At the DFT (PBEsol) level, Sc3InGa2N6 in C2 shows an average volume per atom of 10.9 Å³/atom. According to PET-OMAD-S (machine-learned potential), cubic perovskite MoCaO$_3$ in Pm$\bar{3}$m has an average volume per atom of 12.0 Å³/atom. Measurements on MoCaO3 (Pnma) find a volume of 11.84 Å³/atom (diffraction). According to PET-MAD-S 1.6 (machine-learned potential), wurtzite ZnSe in P63mc has an average volume per atom of 22.8 Å³/atom. In experiments on it, the volume is 22.39 Å³/atom (diffraction). According to SevenNet-l3i5 (machine-learned potential), Ni3Pb2S2 in R-3m (+1.5% biaxial strain in the (0001) plane) has an average volume per atom of 18.5 Å³/atom. Measurements on unstrained Ni3Pb2S2 (R-3m) find a volume of 17.51 Å³/atom (diffraction). According to WC, rock-salt tin monotelluride (-2% biaxial strain in the (001) plane) has an average volume per atom of 30.5 Å³/atom. As measured, unstrained SnTe (Fm-3m) has a volume of 31.11 Å³/atom (diffraction). At the MACE-MPA-0+D3(BJ) (machine-learned potential) level, Hg2TeO3 in Pma2 (at 1 GPa) (remark: doubtful: it relaxed to a cell whose proportions differ from the given one's by over 8%) shows an average volume per atom of 17.9 Å³/atom. As measured, Hg2TeO3 (Pma2) at ambient pressure has a volume of 19.69 Å³/atom (diffraction). According to DFT (PBEsol), Ti$_3$ZrSe$_8$ in P$\bar{4}$m2 (+1% biaxial strain in the (100) plane) has an average volume per atom of 22.8 Å³/atom. At the PET-OMAD-S (machine-learned potential) level, Ba2ZrTiO6 in Fm-3m shows an average volume per atom of 13.5 Å³/atom. According to rigid-ion Morse (force field), Sn2GeSiO8 in P2/m (-1% biaxial strain in the (001) plane) has an average volume per atom of 10.2 Å³/atom. According to DFT (PBE), Ge3SiO8 in P2/m (-1.6% uniaxial strain along [001]) has an average volume per atom of 9.2 Å³/atom. At the DFT (PBEsol) level, In2BiSbTe4 in C2/m shows an average volume per atom of 31.4 Å³/atom. According to rev-vdW-DF2, CsScBr2Cl in P4/mmm (+1.5% biaxial strain in the (110) plane) has an average volume per atom of 30.4 Å³/atom.